| compound | space group | case | functional | cell volume per atom [Å³/atom] | observed |
|---|---|---|---|---|---|
| orthorhombic HfZrNi4B4 | #65 | - | GGA-PBEsol | 10.1 | - |
| monoclinic RbAsS2 | #9 | - | LDA | 29.0 | - |
| fluorite-type AuAl2 | - | - | optB86b-vdW | 18.3 | volume = 18.00 Å³/atom (diffraction) |
| orthorhombic NaAgSe | #67 | - | GGA-PBEsol | 26.7 | - |
| cubic NbPt3 | #221 | - | optPBE-vdW | 16.2 | NbPt3 (P21/m): volume = 15.35 Å³/atom (diffraction) |
| Nb2SnSSe5 | P3m1 | - | rVV10 | 23.7 | - |
| monoclinic BaSr4N2Se2 | #12 | - | PBEsol0 | 26.4 | - |
| monoclinic In3Al2GaP6 | #12 | - | GGA-PBEsol | 18.2 | - |
| hexagonal MoNiCu | #187 | - | r²SCAN | 12.4 | - |
| hexagonal Y2CS | #194 | - | mBEEF | 19.3 | - |
| monoclinic Sr4CdHgAs4 | #8 | - | r²SCAN | 29.0 | - |
| tetragonal InGaAl2N4 | #111 | - | r²SCAN | 11.8 | - |
| L10 CdPt | - | - | MACE-MPA-0 (machine-learned potential) | 17.5 | - |
| tetragonal NaRbSe | #129 | - | HSE | 34.9 | - |
| rhombohedral MoAg2 | #166 | - | r²SCAN | 16.5 | - |
| tetragonal CaCdF4 | #123 | - | LDA | 12.5 | - |
| trigonal HfZrS2Te2 | #164 | - | LDA | 24.0 | - |
| tetragonal MgScNO | #123 | external pressure of 12 GPa | WC | 9.9 | - |
| tetragonal La3Ga2 | #139 | +1.5% biaxial strain parallel to (001) | HSEsol | 28.3 | - |
| CsRbNaAlH6 | F-43m | +1% biaxial strain in the (001) plane | LDA | 14.0 | - |
| monoclinic Al3InS4Se2 | #8 | - | GGA-PBEsol | 25.5 | - |
| tetragonal Co2Ni3Ag | #123 | +0.75% biaxial strain parallel to (001) | r²SCAN | 11.8 | - |
| rhombohedral Cd6HgS6Se | #160 | - | r2SCAN+rVV10 | 25.6 | - |
| orthorhombic Mn2Co3Al | #65 | - | BEEF-vdW | 11.7 | - |